Calculated properties

PBE+D3(BJ) gives Bi2SeTe2 (R3m, No. 160) a computed lowest direct band-gap energy E_dir of 0.371 eV. In experiments on Bi2SeTe2 (kawazulite, rhombohedral tetradymite-type, R-3m), the band gap is 0.3 eV (single crystal, 295 K, infrared reflectance with Kramers-Kronig analysis). DFT-PBE predicts that zirconia (P4_2/nmc, No. 137) (+1% strain applied along the [110] axis) has a computed bandgap of 4.0 eV. Measurements on unstrained ZrO2 (tetragonal, P42/nmc) find a band gap of 5.78 eV (direct). DFT-PBE predicts that SrNi2As2 (I4/mmm, No. 139) (ε_biax = +1% in the (001) plane) has a lowest Γ-point phonon frequency excluding acoustic modes (imaginary reported as negative) of -33.70 cm^-1. PET-OMat-S+D3(BJ) (machine-learned potential) predicts that bismuth telluride (R-3m, No. 166) (ε_biax = +0.75% in the (0001) plane) has a strain energy E_s of 0.629 meV per atom and an average in-plane stress (tensile positive) of 0.387 GPa. r²SCAN+rVV10 gives ordered In0.25Ga0.75Se0.75S0.25 (P3m1, No. 156) a B_0 of 31 GPa. RPBE gives ordered In0.5Ga0.5P (P3m1, No. 156) (+5.4% shear, axes [1-100] and [11-20]) a strain energy E_s of 8.159 meV per atom and a shear stress σ_s of 1.978 GPa. DFT-r2SCAN predicts that Mn3RhN (Pm-3m, No. 221) has a lowest Γ-point phonon frequency excluding acoustic modes (imaginary reported as negative) of -169.2 cm^-1. PBE+U gives Gd2AgSiP (Cmc2_1, No. 36) a magnetic moment of 0.0 μ_B/atom. r²SCANh gives MgHg3O4 (P3m1) a computed bandgap of 0.0 eV. DFT-r2SCAN gives InGa2P3 (Imm2) a density ρ of 4.382 g/cm^3, an average nearest-neighbor distance of 2.388 Å, a unit cell dimension a of 3.948 Å, a b lattice parameter of 11.87 Å, a lattice constant c of 5.615 Å and a mean P-site bond distance (CN = 4) of 2.427 Å. Tersoff (force field) gives Ge3Si (C2/m) (-3% biaxial strain in the (001) plane, other dimensions held) (remark: without LO-TO splitting) a top zone-centre optical mode of 542 cm^-1. rVV10 predicts that Pb2SnI6 (P-3m1, No. 164) (ε_biax = +3% in the (0001) plane) has a strain perpendicular to the (0001) plane of -3.264 %. DFT-PBE gives TiVO4 (I-4m2, No. 119) (ε_biax = -1% in the (110) plane) an electronic density of states near the Fermi level (within about 0.2 eV) of 0.539 states/eV per atom, a DOS spin polarization near E_F of 94.32 %, a maximum atom-resolved spin moment of 0.969 Bohr magnetons, a strain energy E_s of 1.534 meV per atom and an average in-plane stress (tensile positive) of -2.060 GPa. DFT-PBE gives magnesium aluminate (R3m, No. 160) (-1.5% (0001) biaxial strain, out-of-plane dimension fixed) an average electron effective mass of 0.38 m_0. DFT-PBE predicts that ω-tantalum (P6/mmm, No. 191) has an electronic density of states near the Fermi level (within about 0.2 eV) of 1.101 states/eV per atom, an average electron speed at the Fermi level of 4.310 10⁵ m/s and an energy relative to bcc of 227.4 meV per atom. HSE06@PBE predicts that LiSi2N3 (Cmc2_1, No. 36) has a computed lowest direct band-gap energy E_dir of 7.124 eV.